Computed values

- Ga₄NAs₂Sb (I-42m, #121): r2SCAN+D3(BJ)-ATM theoretical width of the largest electronic gap close to E_F 0.671 eV, theoretical energy of the lowest unoccupied state relative to the highest occupied state 0.671 eV
- Mg2ZrTiN4 (P2/m): Hartree-Fock theoretical width of the largest electronic gap close to E_F 8.670 eV, theoretical energy of the lowest unoccupied state relative to the highest occupied state 8.670 eV
- bismuth oxyselenide (I4/mmm, #139), Sb_Bi center, 1 in 18: DFT-PBEsol (remark: doubtful: the cell isn't fully relaxed) theoretical width of the largest electronic gap close to E_F 0.496 eV, theoretical energy of the lowest unoccupied state relative to the highest occupied state 0.496 eV
- nickel tungstate (P2/c, #13), Fe_Ni center, 1 in 4: PBE0-1/3 (remark: doubtful) theoretical width of the largest electronic gap close to E_F 2.879 eV [lab value: NiWO4 (P2/c): optical gap 3.0 eV (from a Tauc plot that assumes an indirect gap, at room temperature, by optical absorption, on a platelet of compacted powder)]
- SnSi₆C₇ (R3, #146): LAK theoretical width of the largest electronic gap close to E_F 2.272 eV, theoretical energy of the lowest unoccupied state relative to the highest occupied state 2.272 eV
- Hf₂Sn₂S₇Se (P3m1, #156), Pb_Sn center (next to 6 S), 1 in 6: HSE06+D3(BJ) theoretical width of the largest electronic gap close to E_F 1.145 eV, theoretical energy of the lowest unoccupied state relative to the highest occupied state 1.145 eV
- Cd₅HgS₃Se₃ (P3m1, #156): TASK theoretical width of the largest electronic gap close to E_F 1.298 eV, theoretical energy of the lowest unoccupied state relative to the highest occupied state 1.298 eV
- magnesium cyanamide (Pnma, #62): DFT-PBEsol theoretical width of the largest electronic gap close to E_F 4.283 eV, theoretical energy of the lowest unoccupied state relative to the highest occupied state 4.283 eV
- Na₆OTe₂ (P-3m1, #164), Cuᵢ[0] center, 27-atom cell: RS-DDH (remark: doubtful: the moment doesn't fit the electron count, so bands are partly filled on this k-mesh) theoretical width of the largest electronic gap close to E_F 1.814 eV, theoretical energy of the lowest unoccupied state relative to the highest occupied state 0.000 eV, net spin magnetisation per cell 0.750 μB, maximum local spin moment 0.038 μB
- Sr3SbBr3 (Pm-3m): B1WC theoretical width of the largest electronic gap close to E_F 2.344 eV, theoretical energy of the lowest unoccupied state relative to the highest occupied state 2.344 eV
- Sc₂GeSe₄ (I4₁/amd, #141), In_Ge center, 1 in 4: hybrid DFT (HSE06) theoretical width of the largest electronic gap close to E_F 0.484 eV, theoretical energy of the lowest unoccupied state relative to the highest occupied state 0.000 eV
- GaAl7P8 (P3m1), neutral Al-on-Ga antisite, 64-atom cell: DFT (r2SCAN) theoretical width of the largest electronic gap close to E_F 2.063 eV, theoretical energy of the lowest unoccupied state relative to the highest occupied state 2.063 eV
- FrMnBr3 (P63/mmc), neutral Fr vacancy, 30-atom cell: r2SCAN+rVV10 (remark: not the ground state) theoretical width of the largest electronic gap close to E_F 1.981 eV, theoretical energy of the lowest unoccupied state relative to the highest occupied state 0.000 eV
- alpha-triphosphorus pentanitride (C2/c, #15), O_N center (site 2 of 3), 1 in 20: hybrid DFT (HSE06) theoretical width of the largest electronic gap close to E_F 2.380 eV, theoretical energy of the lowest unoccupied state relative to the highest occupied state 2.380 eV, net spin magnetisation per cell 1 μB, maximum local spin moment 0.167 μB [lab value: P3N5 (amorphous): optical gap 5.1 eV (film, approximate value)]
- BaSrAl₄O₈ (P-31m, #162), Srᵢ[0] center, 42-atom cell: HLE17 theoretical width of the largest electronic gap close to E_F 5.141 eV, theoretical energy of the lowest unoccupied state relative to the highest occupied state 0.409 eV
- LaScTl₂Se₄ (P2/m, #10), Sn_Sc center, 1 in 4: TASK theoretical width of the largest electronic gap close to E_F 1.987 eV, theoretical energy of the lowest unoccupied state relative to the highest occupied state 0.000 eV
- Zr₂Pt₂GaBi (I-42d, #122): DFT (r2SCAN) theoretical width of the largest electronic gap close to E_F 1.084 eV, theoretical energy of the lowest unoccupied state relative to the highest occupied state 1.084 eV
- Sc₂InAl₂N₅ (Imm2, #44), In_Sc[0] center (site 2 of 2), 50-atom cell: hybrid DFT (HSE06) theoretical width of the largest electronic gap close to E_F 2.804 eV, theoretical energy of the lowest unoccupied state relative to the highest occupied state 2.804 eV
- BaFeS2O8 (P-3), neutral S vacancy, 36-atom cell: HISS (remark: doubtful) theoretical width of the largest electronic gap close to E_F 1.817 eV, theoretical energy of the lowest unoccupied state relative to the highest occupied state 1.057 eV, net spin magnetisation per cell 12 μB, maximum local spin moment 3.657 μB
- BaSrTl₂I₆ (R3, #146), v_I[0] center (site 1 of 2), 30-atom cell: hybrid DFT (HSE06) theoretical width of the largest electronic gap close to E_F 2.582 eV, theoretical energy of the lowest unoccupied state relative to the highest occupied state 0.813 eV, net spin magnetisation per cell 1 μB, maximum local spin moment 0.177 μB
- Ga₄N₃P (Pmn2₁, #31), Liᵢ[0] center, 32-atom cell: hybrid DFT (HSE06) theoretical width of the largest electronic gap close to E_F 2.312 eV, theoretical energy of the lowest unoccupied state relative to the highest occupied state 0.000 eV
- TlMnAsI6 (P312), neutral Mn interstitial, 27-atom cell: PBE0 theoretical width of the largest electronic gap close to E_F 2.675 eV, theoretical energy of the lowest unoccupied state relative to the highest occupied state 2.675 eV, net spin magnetisation per cell 20 μB, maximum local spin moment 4.537 μB
- GaAl₄PAs₄ (Cm, #8), Ge_As center (site 4 of 4), 1 in 16: DFT (r2SCAN) theoretical width of the largest electronic gap close to E_F 1.577 eV, theoretical energy of the lowest unoccupied state relative to the highest occupied state 0.000 eV
- Ge₂SSe₃ (Cm, #8): EV93 theoretical width of the largest electronic gap close to E_F 1.515 eV, theoretical energy of the lowest unoccupied state relative to the highest occupied state 1.515 eV